Simulation summary

Mg-Ir-Al compound Mg2IrAl3 (P63/mmc), Ir(Al)^{×} center, 36-atom simulation cell / DFT-HSE06 / mean density of states in a window of roughly ±0.4 eV centred on E_F 0.332 states/eV per atom
PtAu2Zn (I-4m2) / r2SCAN+SOC / mean density of states in a window of roughly ±0.4 eV centred on E_F 0.267 states/eV per atom
Ti-Ir-Al compound Ti6Ir7Al16 (Fm-3m), Al(Ti)^{×} center, 29-atom simulation cell / optB88-vdW / mean density of states in a window of roughly ±0.4 eV centred on E_F 0.496 states/eV per atom
Ag-Al compound Ag3Al (C2/m), Ga(Al) center, 1 in every 8 substituted / HSEsol / mean density of states in a window of roughly ±0.4 eV centred on E_F 0.243 states/eV per atom
LaFeO3 (Imma) / mBEEF / mean density of states in a window of roughly ±0.4 eV centred on E_F 0.180 states/eV per atom / near-E_F spin polarization -36.42 % / max. atomic spin moment m_s 4.148 μ_B [measured: LaFeO3 (orthorhombic perovskite, Pnma): ordered moment 4.6 μB (for Fe)]
Sc-Pt-Al compound ScPt6Al (P4/mmm), Pt(Al)^{×} center, 32-atom simulation cell / rev-vdW-DF2 / mean density of states in a window of roughly ±0.4 eV centred on E_F 0.743 states/eV per atom
CoPt4Ni3Si4 (Pm) / optB88-vdW / mean density of states in a window of roughly ±0.4 eV centred on E_F 0.310 states/eV per atom
MnAg8 (I4/mmm) / BEEF-vdW / mean density of states in a window of roughly ±0.4 eV centred on E_F 0.411 states/eV per atom / near-E_F spin polarization -35.97 % / max. atomic spin moment m_s 4.042 μ_B
TaW3S7Se (Pm) / optB88-vdW / mean density of states in a window of roughly ±0.4 eV centred on E_F 0.270 states/eV per atom
VNb2TaO8 (P2/m) / r2SCAN+rVV10 / mean density of states in a window of roughly ±0.4 eV centred on E_F 0.327 states/eV per atom / near-E_F spin polarization 64.25 % / max. atomic spin moment m_s 1.964 μ_B
SrMoNiP2 (I-4m2), neutral Sr vacancy, 25-atom cell / DFT-PBEsol / mean density of states in a window of roughly ±0.4 eV centred on E_F 0.531 states/eV per atom
Ga12Al6ON14As3 (P31m) / AM05 / mean density of states in a window of roughly ±0.4 eV centred on E_F 0.155 states/eV per atom
HfMoN (P4/nmm) / DFT-HSE06 / mean density of states in a window of roughly ±0.4 eV centred on E_F 0.294 states/eV per atom
Ta2WMoSe8 (tantalum tungsten molybdenum selenide) (P1) / DFT-r2SCAN / mean density of states in a window of roughly ±0.4 eV centred on E_F 0.455 states/eV per atom
Mg-Zn-In compound Mg5Zn2In (Fmmm), Zn(In)^{×} center, 32-atom simulation cell / vdW-DF / mean density of states in a window of roughly ±0.4 eV centred on E_F 0.372 states/eV per atom
CrPd6Sn (P4/mmm), neutral Pd vacancy (next to 8 Pd and 4 Sn), 32-atom cell / DFT (LDA) / mean density of states in a window of roughly ±0.4 eV centred on E_F 0.958 states/eV per atom / near-E_F spin polarization 47.18 % / total spin moment m_s of the cell 11.66 μ_B / max. atomic spin moment m_s 2.892 μ_B
TaRhCo4 (F-43m) / DFT-HSE06 (remark: doubtful: the cells may be in different spin or electronic states, so their differences needn't come from the stated change) / mean density of states in a window of roughly ±0.4 eV centred on E_F 0.475 states/eV per atom / near-E_F spin polarization -42.93 % / max. atomic spin moment m_s 2.118 μ_B
Mg-Zr-Ga compound MgZrGa6 (P4/mmm) / DFT-PBEsol / mean density of states in a window of roughly ±0.4 eV centred on E_F 0.364 states/eV per atom
V-Mo-Ir compound V14MoIr (P4/mmm) / EV93 / mean density of states in a window of roughly ±0.4 eV centred on E_F 1.335 states/eV per atom
Au-Ag-Sn compound Au6AgSn5 (Pm) / DFT-r2SCAN / mean density of states in a window of roughly ±0.4 eV centred on E_F 0.355 states/eV per atom
Zr6SiSb2 (P31m), Si(Sb)^{×} center, 27-atom simulation cell / DFT-HSE06 (remark: doubtful: the average over energy may be far from the value at the Fermi level itself, and can even change the other way) / mean density of states in a window of roughly ±0.4 eV centred on E_F 0.303 states/eV per atom
γ′-Co4N, Mg(Co) center (12-fold site), dopant: Mg, 6.25% / DFT-PBEsol / mean density of states in a window of roughly ±0.4 eV centred on E_F 1.088 states/eV per atom / near-E_F spin polarization -59.95 % / total spin moment m_s of the cell 21.62 μ_B / max. atomic spin moment m_s 1.978 μ_B
ordered Zr0.5Ti0.5Se2 (P2/m) / r2SCAN+rVV10 (remark: doubtful: the average over energy may be far from the value at the Fermi level itself, and can even change the other way) / mean density of states in a window of roughly ±0.4 eV centred on E_F 0.179 states/eV per atom
LaPdSi (P213), Y substituting for La, 1 in 8 / DFT-HSE06 / mean density of states in a window of roughly ±0.4 eV centred on E_F 0.399 states/eV per atom
Ti5NiSb3 (titanium nickel antimonide) (P63/mcm), Hf(Ti) center (8-fold site), 1 in every 20 substituted / DFT-PBEsol / mean density of states in a window of roughly ±0.4 eV centred on E_F 0.791 states/eV per atom
Ni8PtSi3 (nickel platinum silicide) (P1), pair in the far arrangement / DFT-r2SCAN / mean density of states in a window of roughly ±0.4 eV centred on E_F 0.676 states/eV per atom
Sr-Ag-Zn compound SrAg4Zn (P3m1) / DFT-HSE06 / mean density of states in a window of roughly ±0.4 eV centred on E_F 0.349 states/eV per atom
CuAu3InSb (copper gold indium antimonide) (R3m) / DFT (LDA) / mean density of states in a window of roughly ±0.4 eV centred on E_F 0.302 states/eV per atom
TiCu2 (Cmcm), (100) surface, 3.9 Å film / DFT-HSE06 / mean density of states in a window of roughly ±0.4 eV centred on E_F 0.760 states/eV per atom
Ta4AlB10 (P6/mmm), Nb substituting for Ta (site 1 of 2), 25% Nb / HSEsol+SOC / mean density of states in a window of roughly ±0.4 eV centred on E_F 0.211 states/eV per atom
Sc3Sb2Te (C2/m) / HSEsol / mean density of states in a window of roughly ±0.4 eV centred on E_F 0.306 states/eV per atom
Co3SiGe3 (Cm) / DFT-HSE06 / mean density of states in a window of roughly ±0.4 eV centred on E_F 0.455 states/eV per atom